ordered CuFeTe₀.₅Se₁.₅ (#5)
functional: r²SCAN
maximum magnetic moment on an individual atom: 3.40 Bohr magnetons
volume magnetization μ_0M: 0.00 T
FM stabilisation energy against the most favourable competing order: -319 meV per magnetic atom

ruthenium iridium oxide RuIr₂O₇ (#20)
functional: r2SCAN+rVV10
remark: the magnetic order is undecided
maximum magnetic moment on an individual atom: 0.75 Bohr magnetons
volume magnetization μ_0M: 0.04 T
magnitude of the spin polarization at the Fermi level: 14 %
FM stabilisation energy against the most favourable competing order: -55.9 meV per magnetic atom

manganese scandium titanium oxide MnScTiO₅ (#61)
functional: r2SCAN+U
maximum magnetic moment on an individual atom: 3.31 Bohr magnetons
volume magnetization μ_0M: 0.48 T
FM stabilisation energy against the most favourable competing order: 1 meV per magnetic atom

strontium copper oxide SrCu₃O₃ (#38)
functional: r²SCAN
remark: the magnetic order is undecided
maximum magnetic moment on an individual atom: 0.32 Bohr magnetons
volume magnetization μ_0M: 0.11 T
magnitude of the spin polarization at the Fermi level: 98 %
FM stabilisation energy against the most favourable competing order: 1 meV per magnetic atom

Cr5C2Se (Cmmm)
functional: r²SCAN
remark: the magnetic order is undecided
maximum magnetic moment on an individual atom: 3.62 Bohr magnetons
volume magnetization μ_0M: 0.14 T
magnitude of the spin polarization at the Fermi level: 9 %

LiFe₃Ni₃SiP₃ (#187)
functional: r²SCAN
remark: the magnetic order is undecided
maximum magnetic moment on an individual atom: 1.75 Bohr magnetons
volume magnetization μ_0M: 0.15 T
magnitude of the spin polarization at the Fermi level: 11 %
FM stabilisation energy against the most favourable competing order: -62 meV per magnetic atom

Mn3Si (Fm-3m)
functional: r²SCAN
maximum magnetic moment on an individual atom: 3.08 Bohr magnetons
volume magnetization μ_0M: 0.26 T
magnitude of the spin polarization at the Fermi level: 100 %
FM stabilisation energy against the most favourable competing order: -124 meV per magnetic atom
measured: ordered moment = 0.19 μB (single crystal, for Mn, single-crystal neutron diffraction)

Sr4CuO5 (P2/m)
functional: r²SCAN
maximum magnetic moment on an individual atom: 0.53 Bohr magnetons
volume magnetization μ_0M: 0.00 T
FM stabilisation energy against the most favourable competing order: -86 meV per magnetic atom

AlRuVO5 (P21/c)
functional: r2SCAN+U
maximum magnetic moment on an individual atom: 1.18 Bohr magnetons
volume magnetization μ_0M: 0.00 T
magnitude of the spin polarization at the Fermi level: 100 %

LiMg₂Fe₃O₄(BO₃)₂ (#55)
functional: r2SCAN+U
maximum magnetic moment on an individual atom: 3.98 Bohr magnetons
volume magnetization μ_0M: 0.00 T
FM stabilisation energy against the most favourable competing order: -124 meV per magnetic atom

iron vanadium selenide Fe₄VSe₅ (#11)
functional: r2SCAN+rVV10
maximum magnetic moment on an individual atom: 3.08 Bohr magnetons
volume magnetization μ_0M: 0.00 T

Bi3WO7 (P1)
functional: r2SCAN+U
remark: the magnetic order is undecided
maximum magnetic moment on an individual atom: 0.41 Bohr magnetons
volume magnetization μ_0M: 0.07 T
FM stabilisation energy against the most favourable competing order: 0.0 meV per magnetic atom

intermetallic ScTi₃Mn₈ (#12)
functional: r²SCAN
remark: the magnetic order is undecided
maximum magnetic moment on an individual atom: 3.09 Bohr magnetons
volume magnetization μ_0M: 0.49 T
magnitude of the spin polarization at the Fermi level: 5 %

LaAuRuO4 (Pbam)
functional: r²SCAN
maximum magnetic moment on an individual atom: 0.89 Bohr magnetons
volume magnetization μ_0M: 0.00 T
FM stabilisation energy against the most favourable competing order: -61 meV per magnetic atom

barium yttrium indium silicide BaY₃InSi₂ (#6)
functional: r²SCAN
remark: the magnetic order is undecided
maximum magnetic moment on an individual atom: 0.14 Bohr magnetons
volume magnetization μ_0M: 0.03 T
magnitude of the spin polarization at the Fermi level: 32 %

chromium germanide CrGe₄ (#164)
functional: r²SCAN
maximum magnetic moment on an individual atom: 3.01 Bohr magnetons
volume magnetization μ_0M: 0.00 T
magnitude of the spin polarization at the Fermi level: 0.00 %

K₂ReCl₂F₄ (#2)
functional: r²SCAN
maximum magnetic moment on an individual atom: 1.41 Bohr magnetons
volume magnetization μ_0M: 0.00 T
FM stabilisation energy against the most favourable competing order: -1 meV per magnetic atom

MnSb₂Se₅ (#1)
functional: r2SCAN+rVV10
maximum magnetic moment on an individual atom: 3.15 Bohr magnetons
volume magnetization μ_0M: 0.00 T
FM stabilisation energy against the most favourable competing order: -3 meV per magnetic atom

barium tin ruthenium oxide BaSnRuO₅ (#160)
functional: r²SCAN
maximum magnetic moment on an individual atom: 1.39 Bohr magnetons
volume magnetization μ_0M: 0.03 T
magnitude of the spin polarization at the Fermi level: 66 %

TcCCl₇ (#2)
functional: r2SCAN+rVV10
maximum magnetic moment on an individual atom: 1.63 Bohr magnetons
volume magnetization μ_0M: 0.11 T
magnitude of the spin polarization at the Fermi level: 100 %
FM stabilisation energy against the most favourable competing order: 16 meV per magnetic atom

yttrium gold ruthenium oxide YAuRu₂O₆ (#147)
functional: r²SCAN
remark: the magnetic order is undecided
maximum magnetic moment on an individual atom: 1.35 Bohr magnetons
volume magnetization μ_0M: 0.00 T
magnitude of the spin polarization at the Fermi level: 2 %
FM stabilisation energy against the most favourable competing order: -25 meV per magnetic atom

protactinium chromium silicide Pa₃Cr₂Si₃ (#63)
functional: r²SCAN
maximum magnetic moment on an individual atom: 2.75 Bohr magnetons
volume magnetization μ_0M: 0.00 T
magnitude of the spin polarization at the Fermi level: 0.00 %
FM stabilisation energy against the most favourable competing order: -97.7 meV per magnetic atom

intermetallic Co₁₃Ga₃ (#38)
functional: r²SCAN
maximum magnetic moment on an individual atom: 1.89 Bohr magnetons
volume magnetization μ_0M: 1.38 T
magnitude of the spin polarization at the Fermi level: 35 %
FM stabilisation energy against the most favourable competing order: 71 meV per magnetic atom

thallium ruthenium oxide TlRuO₄ (#2)
functional: r²SCAN
maximum magnetic moment on an individual atom: 1.18 Bohr magnetons
volume magnetization μ_0M: 0.00 T
magnitude of the spin polarization at the Fermi level: 0.00 %